formula & symmetry & system & method & remark & result & expt. \\
\hline
C15 V$_{2}$Zr & - & hafnium substitutional on zirconium, 1 in 8 & r2SCAN & - & lattice parameter a 7.333 angstrom; mean dopant-site bond length (CN = 16) 3.047 angstrom; volumetric strain based on volume per atom -0.174 % & - \\
In2TeSe & P3m1 & sheet, 2 layers & HSE06@PBE & - & calculated energy band gap 1.38 eV & - \\
CaF2-type NiSi$_{2}$ & - & neutral silicon self-interstitial, 24-atom cell, Si-rich & PBEsol & - & formation energy 4.02 eV & - \\
VPtSi & F-43m & (110) surface, 10.2 Å film & PBEsol & doubtful & density of states within about 0.2 eV of the Fermi energy 0.784 states/eV per atom; electron spin polarization in an energy window around E$_{F}$ 6.34 %; largest local spin magnetic moment μ$_{spin}$ 1.559 μB & - \\
Cu2SiO4 & I41/amd & - & PBE+D3 & - & density of states within about 0.4 eV of the Fermi energy 0.181 states/eV per atom; electron spin polarization in an energy window around E$_{F}$ -7.46 %; largest local spin magnetic moment μ$_{spin}$ 0.602 μB & - \\
InSn & P4/mmm & - & PBEsol & - & density of states within about 0.2 eV of the Fermi energy 0.501 states/eV per atom; avg. Fermi velocity v$_{F}$ 10.86 10⁵ m/s & - \\
Na$_{2}$ClBr & R$\bar{3}$m, rhombohedral & neutral chlorine-on-bromine antisite, 28-atom cell, from the pure elements & r²SCAN+rVV10 & - & formation energy -0.37 eV & - \\
SiGe$_{7}$ & Amm2, orthorhombic & aluminum substitutional on germanium (site 4 of 5), 1 in 28 & r2SCAN & - & lattice parameter a 4.005 angstrom; unit cell dimension b 9.766 angstrom; c-axis length 9.726 angstrom; mean dopant-site bond length (CN = 4) 2.466 angstrom; volumetric strain based on volume per atom 0.148 % & - \\
PtSnS$_{2}$Se$_{2}$ & P3m1, trigonal & neutral sulfur vacancy defect (next to 3 Pt), 24-atom cell, from the pure elements & PET-OMat-S+D3(BJ) (machine-learned potential) & - & formation energy 2.27 eV & - \\
IrO$_{2}$ & P4$_{2}$/mnm, tetragonal & - & PBE & - & lattice parameter a 4.541 angstrom; c-axis length 3.188 angstrom & a = 4.499, c = 3.146 Å (rutile) \\
γ-PbCsI$_{3}$ & Pnma, orthorhombic & (010) surface, 7.3 Å film & HSEsol & - & electron affinity 3.34 eV & - \\
GeSiO$_{4}$ & C2, monoclinic & - & MACE-MPA-0 (machine-learned potential) & - & mean atomic volume 16.5 Å³/atom & - \\
K$_{2}$S & Fm$\bar{3}$m, cubic & (111) surface, 12.9 Å film & PW91 & - & ionization energy 3.26 eV & - \\
Sb$_{2}$Se$_{3}$ & Pnma, orthorhombic & 2D sheet, 2 layers & r²SCAN+D3(BJ)-ATM & - & ionization energy 5.13 eV & Sb2Se3 (orthorhombic, Pbnm setting, Pnma): ionisation energy = 5.13 eV ((100) face, XPS valence band edge and secondary electron cut-off) \\
TiAsI & P3m1, trigonal & 2D sheet, 1 layer & r2SCAN & doubtful & ionization energy 5.95 eV & - \\
PtCo$_{6}$Fe & P4/mmm, tetragonal & neutral iron vacancy defect, 32-atom cell & PBEsol & - & mean radial displacement of the defect's first coordination shell (positive outward) -0.035 angstrom; largest displacement of a host atom 0.048 angstrom & - \\
theta-Al$_{2}$O$_{3}$ & C2/m, monoclinic & neutral oxygen vacancy defect (site 3 of 3), 30-atom cell, O-rich & r2SCAN & - & formation energy 7.19 eV & - \\
GaLiNaH$_{2}$ & I4mm, tetragonal & (110) surface, 8.5 Å film & PBE & - & slab thickness d between the centres of the outermost atoms 7.056 angstrom; shortest interatomic distance d$_{min}$ 1.773 angstrom & - \\
NaSbTe$_{2}$ & R$\bar{3}$m, rhombohedral & neutral interstitial copper atom, 28-atom cell, from the pure elements & r2SCAN & - & formation energy 1.38 eV & - \\
SnNaP & P6$_{3}$mc, hexagonal & (11$\bar{2}$0) surface, 3.8 Å film & HSE06@PBE & - & calculated direct band gap 1.282 eV & - \\
HfNb2TiC4 & C2/m & (010) surface, 4.7 Å film & r2SCAN & - & work function Φ 3.80 eV & - \\
MoB$_{4}$ & Immm, orthorhombic & neutral molybdenum vacancy defect, 40-atom cell & revPBE & - & density of states within about 0.4 eV of the Fermi energy 0.171 states/eV per atom & - \\
Pd & Fm-3m & (001) surface, 7.7 Å film & PBE & doubtful: it includes the strain energy of another functional's geometry & γ$_{surf}$ 1.52 J/m2 & Pd (fcc, Fm-3m): mean surface energy = 2.1 J/m² \\
Cu$_{3}$InO$_{2}$ & P2, monoclinic & nitrogen substitutional on oxygen (4-fold site), 12.5% N & PBEsol & - & calculated energy separation between the highest filled and lowest empty states 0.000 eV & - \\